When Ag2O (anti-CdI2 type, P-3m1) is measured, a = 3.072, c = 4.941 Å (high-temperature/high-pressure form). When unstrained Ag2O (cubic, Pn-3m) is measured, the density is 7.14 g/cm³ (289.65 K). At the GGA-PBE level, hexagonal Ag2O (P-3m1) (-1% uniaxial strain along [11-20]) shows a unit-cell parameter a of 3.199 Å, a c lattice constant of 5.008 Å, a calculated density of 8.730 g/cm³, an average nearest-neighbour interatomic distance of 2.339 Å, a minimum first-shell coordination distance d_min of Ag of 2.339 Å and a longest Ag–neighbour distance in the first coordination sphere of 2.344 Å. At the SevenNet-l3i5 (machine-learned potential) level, tetragonal NiCoRuSi₆ (I4mm, No. 107) shows a modulus of rigidity (Hill average) of 31.58 GPa, a VRH Young's modulus of 89.28 GPa, a C11 of 203.1 GPa, a C12 of 141.2 GPa, a C13 of 168.5 GPa and a C33 of 195.3 GPa. When MnSe (P63mc) is measured, the volume is 24.70 Å³/atom (diffraction). According to BLYP, rhombohedral MnSe (R3̄m, No. 166) has a volume of 20.9 Å^3/atom. As measured, Si3N4 (P63/m) has a formation enthalpy of -828 kJ/mol, or -1.226 eV/atom (powder, 298.15 K, fluorine combustion calorimetry). At the rSCAN level, beta-Si₃N₄ (remark: doubtful: it includes the strain energy of another functional's geometry) shows an E_f of -1.24 eV/atom. At the GGA-PBE level, tetragonal BiZrBaNaO₆ (P4/nmm, No. 129) shows an energy relative to the F4̄3m ordering of -4.751 meV/atom. According to r²SCAN, tetragonal MgAu₂ (I4/mmm, No. 139) has a calculated density of 13.21 g/cm³, an average nearest-neighbour interatomic distance of 2.817 Å, a unit-cell parameter a of 3.436 Å, a c lattice constant of 8.908 Å and an average Mg-site bond length (14 nearest neighbors) of 3.024 Å. According to GGA-PBEsol, orthorhombic Zr₃HfSe₈ (Amm2, No. 38) has a volume of 23.2 Å^3/atom. According to MACE-MPA-0 (machine-learned potential), B2 CoTi (Pm3̄m, No. 221) has an E − E(P6̄m2) of -321.5 meV/atom. According to MACE-MPA-0 (machine-learned potential), K3Sb2Cl9 (P321) has a volume of 34.4 Å^3/atom. When NiSe (phase not stated) is measured, the formation enthalpy is -0.306 eV/atom (298 K). At the GGA-PBE level, hexagonal NiSe (P6₃/mmc, No. 194) shows an E_f of -0.24 eV/atom. When Ni3TeO6 (R3) is measured, a = 5.106, c = 13.762 Å (295 K, X-ray powder diffraction). According to GGA-PBEsol, rhombohedral Ni₃TeO₆ (R3, No. 146) (remark: not the ground state) has a unit-cell parameter a of 5.088 Å, a c lattice constant of 13.67 Å, a calculated density of 6.498 g/cm³ and an average nearest-neighbour interatomic distance of 1.981 Å. According to DFT-LDA, tetragonal VTiO₄ (I4̄m2, No. 119) (-3% biaxial strain in (110), no Poisson relaxation) has a theoretical electronic band gap of 0.00 eV. When SnAu5 (R32) is measured, the volume is 17.88 Å³/atom (diffraction). According to GGA-PBE, rhombohedral SnAu₅ (R32, No. 155) has a volume of 18.9 Å^3/atom. According to DFT-LDA, trigonal Sn₂S₂SeTe (P3m1, No. 156) has a volume of 24.5 Å^3/atom. According to GGA-PBEsol, tetragonal Cd₂BaPAs (P4mm, No. 99) has a volume of 29.1 Å^3/atom. At the PBE+D4 level, monoclinic Al₂PAs (Cm, No. 8) shows a volume of 21.5 Å^3/atom. According to PBE+D3(BJ), BiSbSeTe2 (R3m) (-0.75% biaxial strain in the (0001) plane) has an energy difference ΔE with respect to the unstrained lattice of 0.894 meV/atom and a mean in-plane stress σ∥ (positive = tensile) of -0.594 GPa. According to RPBE, A15 V3Pt (Pm-3n) has a near-Fermi-level density of states (DOS, window half-width ≈ 0.2 eV) of 1.390 states/eV per atom. According to SCAN, a two-dimensional (2D) nanosheet of HfSSe (uniaxial Δa/a0 = +1.6%, with a the shortest lattice vector) has an E_vac − E_CBM of 5.02 eV. According to GGA-PBEsol, cubic Ru₃ZrC (Pm3̄m, No. 221) (at 4 GPa) has a volume of 13.1 Å^3/atom. According to GGA-PBEsol, Li6SiTe (Pmmm) has an E_f of -0.34 eV/atom. According to GLLB-SC, inverse spinel MgGa2O4 (Imma) (-0.8% uniaxial strain along [010]) has a theoretical min. direct gap of 5.161 eV. According to MACE-MPA-0 (machine-learned potential), rhombohedral Pb₄S₂SeTe (R3m, No. 160) ((0001) biaxial strain, ε = -1%) has a volume of 29.7 Å^3/atom. At the GGA-PBE level, rhombohedral AlInNSb (R3m, No. 160) shows a near-Fermi-level density of states (DOS, window half-width ≈ 0.2 eV) of 0.243 states/eV per atom, a direction-averaged ωp of 2.937 eV, a basal-plane Drude plasma energy ħω_p of 3.257 eV, an unscreened plasma frequency along c of 2.159 eV, a direction-averaged resistivity scaling figure of merit (ρ0λ) of 34.65 10⁻¹⁶ Ω m² and a basal-plane resistivity scaling figure of merit (ρ0λ) of 29.27 10⁻¹⁶ Ω m².